First-principles data

We ran DFT (PBE) on Zn2SSe (P-4m2) and found that its calculated Eg (direct) is 1.475 eV. We ran DFT (PBE) on Ag3BO3 (silver orthoborate) (R-3c) (under biaxial strain of +0.75% in the (0001) plane) and found that its calculated Eg (direct) is 0.965 eV. We ran HSE06@PBE on alpha-cristobalite SiO2 (P41212) and found that its calculated Eg (direct) is 7.441 eV. When SiO2 (P42/mnm) is measured, the optical gap is 8.75 eV (single crystal, 290 K, optical absorption threshold). We ran HSE06@PBE on CaSrO4 (calcium strontium oxide) (I422) and found that its calculated Eg (direct) is 5.202 eV. We ran HSE06@PBE on BiSbSeTe2 (R3m) (remark: doubtful: the gap is so narrow that the bands may be crossed or inverted) and found that its calculated Eg (direct) is 0.029 eV. When Hf4ZrSe10 (hafnium zirconium selenide) (P-3m1) is calculated with PBE+D3(BJ), the calculated Eg (direct) is 1.041 eV. We ran rev-vdW-DF2 on ZnSnO2 (zinc tin oxide) (P4mm) (2 GPa) and found that its calculated Eg (direct) is 1.648 eV. When cubic BAs (F-43m) (+1.12% shear strain between [110] and [001]) is calculated with GW (G0W0@PBE), the calculated Eg (direct) is 3.965 eV. When unstrained BAs (F-43m) is measured, the smallest direct gap is 4.12 eV (298 K, ellipsometry). When cubic ruthenium tetroxide (0.5 GPa) is calculated with rev-vdW-DF2, the calculated Eg (direct) is 2.302 eV. When TaSbO5 (I4mm) (at 3 GPa) is calculated with DFT (PBE), the calculated Eg (direct) is 2.075 eV. When Bi2IBr (Cm) (under +1.5% shear between [100] and [010]) is calculated with PBE+D3(BJ), the calculated Eg (direct) is 0.408 eV. In the lab, BiBr0.5I0.5 (alloy, C2/m) shows a band gap of 0.1 eV (77 K, laser ARPES on cleaved). We ran DFT (PBEsol) on a nanosheet of WSe2 (tungsten diselenide) and found that its calculated Eg (direct) is 1.701 eV. We ran HSE06@PBE on GeSnO4 (P21/c) and found that its calculated Eg (direct) is 2.472 eV. We ran HSEsol on La2ScAlO6 (lanthanum scandium aluminum oxide) (Fm-3m) and found that its calculated Eg (direct) is 4.416 eV. We ran revPBE on Ba2TiSnO6 (barium titanium tin oxide) (P4/mmm) (4 GPa) and found that its calculated Eg (direct) is 2.998 eV. When a nanosheet of InSe (indium monoselenide) (biaxially strained in plane by +4.8%) is calculated with vdW-DF-C09, the calculated Eg (direct) is 1.002 eV. We ran WC on chalcopyrite zinc germanium phosphide (under uniaxial strain of +0.5% in the [001] direction) and found that its calculated Eg (direct) is 1.302 eV. Experimentally, unstrained ZnGeP2 (chalcopyrite, I-42d) has a smallest direct gap of 2.37 eV (298 K). When Li2TaNbO6 (lithium tantalum niobium oxide) (C2) (under uniaxial strain of +0.5% in the [010] direction) is calculated with r2SCAN meta-GGA, the calculated Eg (direct) is 4.276 eV. We ran r2SCAN meta-GGA on LaTaO4 (lanthanum tantalate) (P2/c) (keeping the YTaO4 lattice) and found that its calculated Eg (direct) is 4.758 eV. When Bi2Na2SO3 (Imm2) (4 GPa) is calculated with HSEsol, the calculated Eg (direct) is 2.105 eV. When rutile-type nickel fluoride ((001)-plane biaxial strain: +1.6%, cell clamped out of plane) is calculated with PBE+U, the calculated Eg (direct) is 4.624 eV. In experiments on unstrained NiF2 (P42/mnm), the band gap is 9.0 eV. When YGaN2 (yttrium gallium nitride) (P3m1) (keeping the InGaN2 lattice) is calculated with HSE06 hybrid DFT, the calculated Eg (direct) is 2.801 eV. We ran r2SCAN0 on ScTaO4 (scandium tantalate) (P-4m2) (keeping the AlTaO4 lattice) and found that its calculated Eg (direct) is 5.700 eV. We ran optB88-vdW on half-Heusler TiCoSb (F-43m) (+1.2% uniaxial strain along [110]) and found that its calculated Eg (direct) is 1.652 eV.